Calculated properties

When CsYCdSe3 (Cmcm) is measured, a = 4.239, b = 15.819, c = 11.064 Å (153 K, diffraction, on the paper's own axes). According to vdW-DF3-opt2, CsYCdSe3 (Cmcm) has an a-axis length of 4.241 Å, a b lattice parameter of 15.768 Å and a cell parameter along the c axis of 11.042 Å.

As measured, MoSi2 (I4/mmm) has a volume of 13.42 Å³/atom (diffraction). At the PET-MAD (a learned potential that was trained on r2SCAN), at its own relaxed structure and not DFT's level, α-molybdenum disilicide shows a mean atomic volume of 13.3 Å^3/atom.

In the lab, Ni2MnSn (Fm-3m) shows a volume of 13.91 Å³/atom (diffraction). According to r2SCAN, Heusler Ni2MnSn (Fm-3m) has a mean atomic volume of 13.6 Å^3/atom.

As measured, Cr3Ir (Pm-3n) has a = 4.678 Å (A15). According to optB88-vdW, A15 Cr3Ir has an a-axis length of 4.665 Å.

Experimentally, Cs3Bi2Br9 (P-3m1) has a band gap of 2.5 eV. According to QSGW with the vertex, cesium bismuth bromide (Cs3Bi2Br9) (P-3m1) (on the r2SCAN+rVV10 structure) has a theoretical minimum direct band gap of 4.38 eV.

Experiment gives SiC (F-43m) a smallest direct gap of 5.8 eV (3C, X5v-X1c critical point transition, assigned with band calculation, reflectivity). According to HSEsol, 3C-silicon carbide has a theoretical minimum direct band gap of 5.69 eV.

According to r2SCAN, skutterudite cobalt triarsenide has a shear modulus of a randomly oriented polycrystal of 97.0 GPa, a tensile modulus (isotropic) of 231 GPa, a Poisson's ratio (polycrystalline average) of 0.189, an elastic constant C11 of 270 GPa, an elastic constant C12 of 50.2 GPa and an elastic constant C13 of 50.2 GPa.

In experiments on LuAl2 (Fd-3m), a = 7.742 Å (powder XRD). At the PBEsol level, cubic Laves phase LuAl2 shows an a-axis length of 7.680 Å.

According to PBE0, post-perovskite CaPtO3 has a theoretical band gap of 3.94 eV.

In experiments on Tb4GaSbS9 (Aea2), the band gap is 2.44 eV (orthorhombic). According to r2SCANh, Tb4GaSbS9 (Aea2) (on the r2SCAN structure) (remark: 4f levels left out) has a theoretical band gap of 3.17 eV.

In experiments on CaF2 (Fm-3m), the C44 is 33.9 GPa (fluorite, single crystal, 298 K) and the C66 is 33.8 GPa (fluorite, single crystal). According to HSE06+D3, calcium fluoride (CaF2) (Fm-3m) has an elastic constant C33 of 173 GPa, an elastic constant C44 of 35.1 GPa and an elastic constant C66 of 35.1 GPa.

Experiment gives Fe3Al2Si4 (Cmcm) a = 3.669, b = 12.385, c = 10.147 Å (293 K, diffraction, on the paper's own axes). At the revPBE level, Fe3Al2Si4 (Cmcm) shows an a-axis length of 3.671 Å, a b lattice parameter of 12.273 Å and a cell parameter along the c axis of 10.122 Å.

In experiments on YAlO3 (Pnma), the bulk modulus is 192 GPa. At the PET-MAD, Reuss's bound at 300 K, on a structure that the potential relaxed and DFT didn't level, yttrium orthoaluminate (YAlO3) (Pnma) shows a bulk modulus of 191 GPa.

In experiments on Ba2BiFeS5 (Pnma), the ordered moment is 3.78 μB (orthorhombic Pnma, for Fe, neutron powder diffraction). According to AM05, Ba2BiFeS5 (Pnma) has a spin contribution to the Fe magnetic moment of 3.16 μB.

According to r2SCAN+D3, Ru2TiSi (Fm-3m) has a theoretical minimum direct band gap of 0.72 eV.

When TiS2 (P-3m1) is measured, a = 3.408, c = 5.7 Å (hexagonal). According to HSE06, 1T-titanium(IV) sulfide (P-3m1) has an a-axis length of 3.407 Å and a cell parameter along the c axis of 6.518 Å.